DFT results

With optB86b-vdW, we obtain for InGeSe (space group R-3m) a density of 5.32 g/cm³ and an energy above competing phases of 8 meV/atom.
With GW (G₀W₀@HSE06), we obtain for Rb2AgVSe4 (space group Fddd) a theoretical band gap of 2.44 eV.
Calculations on Cu3NbO4 (space group I-42m) with r²SCAN yield a volume of 12.3 Å³/atom.
With r²SCAN, we obtain for w-BN (space group P63mc) a volume of 5.9 Å³/atom. Experiment gives BN (F-43m) a volume of 5.91 Å³/atom (diffraction).